* orthorhombic Ba₂GdInSe₅ (space group Cmc2₁): rev-vdW-DF2 volume 29.9 Å³/atom [experimental value: volume 29.57 Å³/atom (153 K, diffraction)]
* tetragonal Na₂Ti₂Sb₂O (space group I4/mmm): DFT (PBE) volume 20.7 Å³/atom [experimental value: volume 20.40 Å³/atom (diffraction)]
* trigonal Cu₃Mg(OH)₆Cl₂ (space group P3̄m1): vdW-DF3-opt2 volume 10.7 Å³/atom [experimental value: volume 10.88 Å³/atom (293 K, diffraction)]
* orthorhombic Ba₃Er₂P₄S₁₆ (space group Pbcn): DFT-LDA volume 22.9 Å³/atom [experimental value: volume 24.56 Å³/atom (293 K, diffraction)]
* Tl2S (space group R3): vdW-DF3-opt2 volume 29.5 Å³/atom [experimental value: volume 28.71 Å³/atom (diffraction)]
* helvite (Be₃Mn₄Si₃O₁₂S): r²SCAN+D3 (remark: D3 may have made this false) volume 12.1 Å³/atom [experimental value: volume 12.14 Å³/atom (diffraction)]
* NbIr (space group P4/mmm): revTPSS volume 15.6 Å³/atom [experimental value: volume 15.65 Å³/atom (diffraction)]
* triclinic Tl₄Nb₂S₁₁ (space group P1̄): revPBE (remark: it relaxed far from the starting structure) volume 34.1 Å³/atom [experimental value: volume 25.44 Å³/atom (diffraction)]
* MnB4 (space group P21/c): PBE0 volume 7.1 Å³/atom [experimental value: MnB4 (C2/m): volume 7.33 Å³/atom (diffraction)]
* Ba2GdInTe5 (space group Cmc21): optB86b-vdW volume 36.1 Å³/atom [experimental value: volume 35.32 Å³/atom (153 K, diffraction)]
* orthorhombic CsCuZrS₃ (space group Cmcm): DFT (PBE) volume 24.5 Å³/atom
* D022 VPt3 (space group I4/mmm): DFT (PBEsol) volume 14.4 Å³/atom [experimental value: volume 14.36 Å³/atom (diffraction)]